First-principles data

Within rVV10, C6H6BrN (P21/m) (at 6 GPa) is found to have an average volume per atom of 8.7 Å³ per atom. Measurements on C6H6BrN (P21/m) at ambient pressure find a volume of 11.43 Å³/atom (120 K, diffraction).